DFT results

Formula  Symmetry  System  measured  Method  Remark  Result
ordered Pb2HgS2.5Se0.5  P3m1  -  -  HSEsol  -  calculated smallest direct gap 1.022 eV
ordered In0.2Ga0.8P0.4As0.6  Imm2  (001) biaxial strain, ε = -4.5%  -  PBEsol  -  calculated band gap 0.63 eV
AuCr2Se4  Fd-3m  up-up-down-down spin configuration  -  PBEsol  -  mean distance to the nearest neighbour 2.492 Å
Al4Ga2AsP5  P3m1  -  -  PET-OMAD-S (machine-learned potential)  without LO-TO splitting  highest zone-center phonon 456 cm-1
Cu3Sc3SiSe8  P-4  -  -  LDA  doubtful: it includes the strain energy of another functional's geometry  formation energy -0.79 eV/atom
Ni2CdMn  I4/mmm  -  -  PBEsol+DMFT  -  largest lasting moment of a d shell in the paramagnet 3.545 μB; largest instantaneous moment of a d shell 3.681 μB
HgZn4S2Se3  R3m  -2.4% biaxial strain in the (10-10) plane, other dimensions held  -  r2SCAN  -  energy relative to the unstrained cell 13.72 meV/atom; mean in-plane stress, positive in tension -4.111 GPa
kesterite copper zinc tin selenide  I-4  ε_[100] = -3%, uniaxial  unstrained Cu2ZnSnSe4 (tetragonal, I-4): band gap = 1.0 eV  vdW-DF2  -  calculated band gap 0.00 eV
NiPt3Co2Fe6  Amm2  (100) biaxial strain, ε = +0.75%  -  PBEsol  -  longest distance from Fe to its first shell of neighbours 2.879 Å; strain normal to the (100) plane -0.996 %
Pd5MnLi4  P4/mmm  -  -  PBEsol  not the ground state; doubtful: two programs disagree under PBEsol  formation energy -0.32 eV/atom
VTi2Si2C5  P3m1  on the lattice of NbTi2Si2C5  -  PBEsol  -  transverse speed of sound in a polycrystal 4.308 km/s; elastic Debye temperature 625.9 K
ZnBeSi2As4  I-42m  -  -  HSE06  -  calculated smallest direct gap 1.383 eV; median energy of the optical transitions 4.996 eV
AlFe2B2 MAB phase  -  ε_[100] = +3.6%, uniaxial  unstrained AlFe2B2 (orthorhombic AlFe2B2 type, Cmmm): ordered moment = 1.4 μB (for Fe, neutron powder diffraction)  r2SCAN+SOC  -  density of states within about 0.2 eV of the Fermi level 0.162 states/eV per atom; largest spin moment on one atom 1.604 μB; largest orbital moment on one atom, in size 0.009 μB
HgCd5S5Te  P3m1  -  -  HSE06  -  calculated band gap 0.53 eV
AlGa2B2P5  R3m  ε_[0001] = -1%, uniaxial  -  r2SCAN  -  electron effective mass 0.44 m_e
B2 lead monoselenide  -  at a pressure of 4 GPa  -  LDA  -  mean Fermi velocity 6.340 10⁵ m/s
SnPb4S4Te  I4mm  -  -  PET-OMAD-S (machine-learned potential)  -  volume 27.6 Å³/atom
RuCr8  I4/mmm  -  -  PBEsol  -  formation energy 0.05 eV/atom
GaAl2C  P63/mmc  -  -  HSE06  doubtful: it includes the strain energy of another functional's geometry  formation energy -0.07 eV/atom
AuNi2Pd9  P4/mmm  at a pressure of 3 GPa  -  mBEEF  -  density of states within about 0.4 eV of the Fermi level 1.057 states/eV per atom; spin polarisation near the Fermi level -43.18 %; largest spin moment on one atom 1.085 μB
LiNaTa2O6  Amm2  -  -  SevenNet-0 (machine-learned potential)  -  formation energy -2.66 eV/atom
Ni6PdIr2Fe3  Pmm2  (001) biaxial strain, ε = -1.2%  -  SevenNet-l3i5 (machine-learned potential)  -  energy relative to the unstrained cell 2.617 meV/atom; mean in-plane stress, positive in tension -2.910 GPa
MgCaRb2Sb2  P-4m2  ε_[001] = -0.5%, uniaxial  -  HSE06  -  mean transverse strain 0.119 %
C2N2S2Se  Pnma  +3.6% biaxial strain in the (001) plane  -  r2SCAN+D3(BJ)  -  calculated smallest direct gap 2.495 eV